First-principles data

ZnMoO4 (P2/c) / the Bethe-Salpeter equation (on r²SCAN's bands) / binding energy of the lowest singlet exciton by the Bethe-Salpeter equation 0.405 eV / height of the lowest singlet exciton above the lowest triplet 126.3 meV / best-polarised oscillator strength of the first bright exciton 1.6 per nm³ / total oscillator strength of the first bright exciton 0.54 per nm³ / separation of the lowest singlet from the first that isn't dark 0.000 meV / height of the first bright exciton above the lowest singlet 0.000 meV
Nd₂O₂(O₂) (C2/m) / the Bethe-Salpeter equation (on r²SCAN's bands) / binding energy of the lowest singlet exciton by the Bethe-Salpeter equation 1.961 eV / height of the lowest singlet exciton above the lowest triplet 1100.7 meV / best-polarised oscillator strength of the first bright exciton 0.7 per nm³ / total oscillator strength of the first bright exciton 0.23 per nm³ / separation of the lowest singlet from the first that isn't dark 0.000 meV / height of the first bright exciton above the lowest singlet 0.000 meV
cubic dysprosium(III) oxide / the Bethe-Salpeter equation (on r²SCAN's bands) / binding energy of the lowest singlet exciton by the Bethe-Salpeter equation 0.427 eV / height of the lowest singlet exciton above the lowest triplet 43.8 meV / best-polarised oscillator strength of the first bright exciton 1.0 per nm³ / total oscillator strength of the first bright exciton 0.96 per nm³ / separation of the lowest singlet from the first that isn't dark 0.000 meV / height of the first bright exciton above the lowest singlet 0.000 meV
MgTeO₄ (P2₁/c) / the Bethe-Salpeter equation (on r²SCAN's bands) / binding energy of the lowest singlet exciton by the Bethe-Salpeter equation 0.506 eV / height of the first bright exciton above the lowest singlet 299 meV / separation of the lowest singlet from the first that isn't dark 299 meV / total oscillator strength of the first bright exciton 0.50 per nm³ / best-polarised oscillator strength of the first bright exciton 1.5 per nm³ / height of the lowest singlet exciton above the lowest triplet 171.5 meV
beta-tellurium(VI) oxide / the Bethe-Salpeter equation (on r²SCAN's bands) / binding energy of the lowest singlet exciton by the Bethe-Salpeter equation 0.317 eV / height of the lowest singlet exciton above the lowest triplet 124.0 meV / separation of the lowest singlet from the first that isn't dark 186 meV
ZrGeO₄ (zirconium orthogermanate) (I4₁/a) / the Bethe-Salpeter equation (on r²SCAN's bands) / binding energy of the lowest singlet exciton by the Bethe-Salpeter equation 0.701 eV / height of the lowest singlet exciton above the lowest triplet 91.2 meV / best-polarised oscillator strength of the first bright exciton 2.5 per nm³ / total oscillator strength of the first bright exciton 1.69 per nm³ / separation of the lowest singlet from the first that isn't dark 0.000 meV / height of the first bright exciton above the lowest singlet 0.000 meV
K₂ZnSi₂O₆ (C222₁) / the Bethe-Salpeter equation (on r²SCAN's bands) / binding energy of the lowest singlet exciton by the Bethe-Salpeter equation 0.912 eV / height of the lowest singlet exciton above the lowest triplet 255.5 meV / best-polarised oscillator strength of the first bright exciton 1.468 per nm³ / total oscillator strength of the first bright exciton 0.49 per nm³ / separation of the lowest singlet from the first that isn't dark 0.000 meV / height of the first bright exciton above the lowest singlet 0.000 meV
NaInCl4 (C2/m), gap: G0W0 / the Bethe-Salpeter equation (on r²SCAN's bands) / binding energy of the lowest singlet exciton by the Bethe-Salpeter equation 1.162 eV / height of the first bright exciton above the lowest singlet 52 meV / separation of the lowest singlet from the first that isn't dark 52 meV / total oscillator strength of the first bright exciton 0.60 per nm³ / best-polarised oscillator strength of the first bright exciton 1.8 per nm³ / height of the lowest singlet exciton above the lowest triplet 309.1 meV
Ca₃MgSe₄ (P4/mmm) / the Bethe-Salpeter equation (on r²SCAN's bands) / binding energy of the lowest singlet exciton by the Bethe-Salpeter equation 0.156 eV / separation of the lowest singlet from the first that isn't dark 0.000 meV
Hf₃SnO₈ (P1), gap: G0W0 / the Bethe-Salpeter equation (on r²SCAN's bands) / binding energy of the lowest singlet exciton by the Bethe-Salpeter equation 0.529 eV / height of the first bright exciton above the lowest singlet 121 meV / separation of the lowest singlet from the first that isn't dark 0.000 meV / total oscillator strength of the first bright exciton 0.19 per nm³ / best-polarised oscillator strength of the first bright exciton 0.6 per nm³ / height of the lowest singlet exciton above the lowest triplet 82.3 meV
SiSe₂ (silicon(IV) selenide) (I-42d) / the Bethe-Salpeter equation (on r²SCAN's bands) / binding energy of the lowest singlet exciton by the Bethe-Salpeter equation 0.110 eV / separation of the lowest singlet from the first that isn't dark 110 meV
CeMg(PO4)2 (I-4m2) / the Bethe-Salpeter equation (on r²SCAN's bands) / binding energy of the lowest singlet exciton by the Bethe-Salpeter equation 1.179 eV / height of the lowest singlet exciton above the lowest triplet 98.7 meV / best-polarised oscillator strength of the first bright exciton 0.5 per nm³ / total oscillator strength of the first bright exciton 0.17 per nm³ / separation of the lowest singlet from the first that isn't dark 0.000 meV / height of the first bright exciton above the lowest singlet 0.000 meV
wurtzite magnesium selenide, gap: HSE06 / the Bethe-Salpeter equation (on r²SCAN's bands) / binding energy of the lowest singlet exciton by the Bethe-Salpeter equation 0.173 eV / height of the first bright exciton above the lowest singlet 0.000 meV / separation of the lowest singlet from the first that isn't dark 0.000 meV / total oscillator strength of the first bright exciton 0.63 per nm³ / best-polarised oscillator strength of the first bright exciton 1.9 per nm³ / height of the lowest singlet exciton above the lowest triplet 13.3 meV
RbSbBrF₃ (P-1) / the Bethe-Salpeter equation (on r²SCAN's bands) / binding energy of the lowest singlet exciton by the Bethe-Salpeter equation 1.451 eV / height of the lowest singlet exciton above the lowest triplet 537.4 meV / best-polarised oscillator strength of the first bright exciton 7.86 per nm³ / total oscillator strength of the first bright exciton 2.62 per nm³ / separation of the lowest singlet from the first that isn't dark 219 meV / height of the first bright exciton above the lowest singlet 219 meV
rock-salt strontium monotelluride (Fm-3m) / the Bethe-Salpeter equation (on r²SCAN's bands) / binding energy of the lowest singlet exciton by the Bethe-Salpeter equation 0.215 eV / height of the lowest singlet exciton above the lowest triplet 58.9 meV / best-polarised oscillator strength of the first bright exciton 3.5 per nm³ / total oscillator strength of the first bright exciton 3.54 per nm³ / separation of the lowest singlet from the first that isn't dark 14 meV / height of the first bright exciton above the lowest singlet 14 meV
M'-thulium orthotantalate / the Bethe-Salpeter equation (on r²SCAN's bands) / binding energy of the lowest singlet exciton by the Bethe-Salpeter equation 1.311 eV / height of the lowest singlet exciton above the lowest triplet 106.1 meV / separation of the lowest singlet from the first that isn't dark 0.000 meV
calcium-ferrite-type CaGa₂O₄ / the Bethe-Salpeter equation (on r²SCAN's bands) / binding energy of the lowest singlet exciton by the Bethe-Salpeter equation 0.274 eV / height of the lowest singlet exciton above the lowest triplet 36.7 meV / best-polarised oscillator strength of the first bright exciton 1.5 per nm³ / total oscillator strength of the first bright exciton 0.49 per nm³ / separation of the lowest singlet from the first that isn't dark 0.000 meV / height of the first bright exciton above the lowest singlet 0.000 meV
K4MgI6 (Im-3m) / the Bethe-Salpeter equation (on r²SCAN's bands) / binding energy of the lowest singlet exciton by the Bethe-Salpeter equation 0.672 eV / best-polarised oscillator strength of the first bright exciton 6.1 per nm³ / total oscillator strength of the first bright exciton 6.05 per nm³ / separation of the lowest singlet from the first that isn't dark 0.000 meV / height of the first bright exciton above the lowest singlet 0.000 meV
PbZrO₄ (Cmmm) / the Bethe-Salpeter equation (on r²SCAN's bands) / binding energy of the lowest singlet exciton by the Bethe-Salpeter equation 0.149 eV / separation of the lowest singlet from the first that isn't dark 149 meV
TlZrF₅ (P2₁/c) / the Bethe-Salpeter equation (on r²SCAN's bands) / binding energy of the lowest singlet exciton by the Bethe-Salpeter equation 1.038 eV / height of the lowest singlet exciton above the lowest triplet 897.4 meV / best-polarised oscillator strength of the first bright exciton 11.6 per nm³ / total oscillator strength of the first bright exciton 3.85 per nm³ / separation of the lowest singlet from the first that isn't dark 0.000 meV / height of the first bright exciton above the lowest singlet 0.000 meV
NdTa₃O₉ (P2₁/m), gap: G0W0 / the Bethe-Salpeter equation (on r²SCAN's bands) / binding energy of the lowest singlet exciton by the Bethe-Salpeter equation 0.399 eV / separation of the lowest singlet from the first that isn't dark 0.000 meV / height of the lowest singlet exciton above the lowest triplet 25.9 meV
monoclinic gallia, gap: G0W0 / the Bethe-Salpeter equation (on r²SCAN's bands) / binding energy of the lowest singlet exciton by the Bethe-Salpeter equation 0.255 eV / height of the first bright exciton above the lowest singlet 0.000 meV / separation of the lowest singlet from the first that isn't dark 0.000 meV / total oscillator strength of the first bright exciton 0.34 per nm³ / best-polarised oscillator strength of the first bright exciton 1.0 per nm³; vs measured: exciton binding = 0.12 eV (by spectroscopic ellipsometry, on a single crystal)
2H-LiNbS₂ / the Bethe-Salpeter equation (on r²SCAN's bands) / binding energy of the lowest singlet exciton by the Bethe-Salpeter equation 0.119 eV / height of the lowest singlet exciton above the lowest triplet 31.4 meV / best-polarised oscillator strength of the first bright exciton 0.4 per nm³ / total oscillator strength of the first bright exciton 0.28 per nm³ / separation of the lowest singlet from the first that isn't dark 23 meV / height of the first bright exciton above the lowest singlet 23 meV
powellite (calcium molybdenum oxide) / the Bethe-Salpeter equation (on r²SCAN's bands) / binding energy of the lowest singlet exciton by the Bethe-Salpeter equation 1.482 eV / height of the lowest singlet exciton above the lowest triplet 263.1 meV / best-polarised oscillator strength of the first bright exciton 0.7 per nm³ / total oscillator strength of the first bright exciton 0.25 per nm³ / separation of the lowest singlet from the first that isn't dark 167 meV / height of the first bright exciton above the lowest singlet 351 meV
Ti₃GeO₈ (C222) / the Bethe-Salpeter equation (on r²SCAN's bands) / binding energy of the lowest singlet exciton by the Bethe-Salpeter equation 0.379 eV / height of the lowest singlet exciton above the lowest triplet 29.2 meV / best-polarised oscillator strength of the first bright exciton 0.4 per nm³ / total oscillator strength of the first bright exciton 0.13 per nm³ / separation of the lowest singlet from the first that isn't dark 0.000 meV / height of the first bright exciton above the lowest singlet 0.000 meV
KNOF₂ (Pnma) / the Bethe-Salpeter equation (on r²SCAN's bands) / binding energy of the lowest singlet exciton by the Bethe-Salpeter equation 3.520 eV / height of the lowest singlet exciton above the lowest triplet 1431.7 meV / best-polarised oscillator strength of the first bright exciton 0.5 per nm³ / total oscillator strength of the first bright exciton 0.17 per nm³ / separation of the lowest singlet from the first that isn't dark 17 meV / height of the first bright exciton above the lowest singlet 17 meV
KAuS₂ (P4/mbm) / the Bethe-Salpeter equation (on r²SCAN's bands) / binding energy of the lowest singlet exciton by the Bethe-Salpeter equation 0.536 eV / height of the lowest singlet exciton above the lowest triplet 196.9 meV / separation of the lowest singlet from the first that isn't dark 177 meV
scheelite-type BaMoO4 (I41/a), gap: HSE06 / the Bethe-Salpeter equation (on r²SCAN's bands) / binding energy of the lowest singlet exciton by the Bethe-Salpeter equation 2.175 eV / height of the first bright exciton above the lowest singlet 361 meV / separation of the lowest singlet from the first that isn't dark 165 meV / total oscillator strength of the first bright exciton 0.35 per nm³ / best-polarised oscillator strength of the first bright exciton 1.0 per nm³ / height of the lowest singlet exciton above the lowest triplet 326.2 meV
cerussite (lead(II) carbonate) / the Bethe-Salpeter equation (on r²SCAN's bands) / binding energy of the lowest singlet exciton by the Bethe-Salpeter equation 0.455 eV / height of the lowest singlet exciton above the lowest triplet 102.7 meV / separation of the lowest singlet from the first that isn't dark 0.000 meV / height of the first bright exciton above the lowest singlet 276 meV
SrAl₂O₄ (strontium monoaluminate) (C2) / the Bethe-Salpeter equation (on r²SCAN's bands) / binding energy of the lowest singlet exciton by the Bethe-Salpeter equation 0.825 eV / height of the lowest singlet exciton above the lowest triplet 121.5 meV / best-polarised oscillator strength of the first bright exciton 1.41 per nm³ / total oscillator strength of the first bright exciton 0.47 per nm³ / separation of the lowest singlet from the first that isn't dark 0.000 meV / height of the first bright exciton above the lowest singlet 219 meV
TiGeO4 (Cmmm) / the Bethe-Salpeter equation (on r²SCAN's bands) / binding energy of the lowest singlet exciton by the Bethe-Salpeter equation 0.284 eV / height of the lowest singlet exciton above the lowest triplet 10.8 meV / separation of the lowest singlet from the first that isn't dark 218 meV
Ba2BiNbO6 (R-3) / the Bethe-Salpeter equation (on r²SCAN's bands) / binding energy of the lowest singlet exciton by the Bethe-Salpeter equation 0.164 eV / best-polarised oscillator strength of the first bright exciton 0.9 per nm³ / total oscillator strength of the first bright exciton 0.31 per nm³ / separation of the lowest singlet from the first that isn't dark 0.000 meV / height of the first bright exciton above the lowest singlet 0.000 meV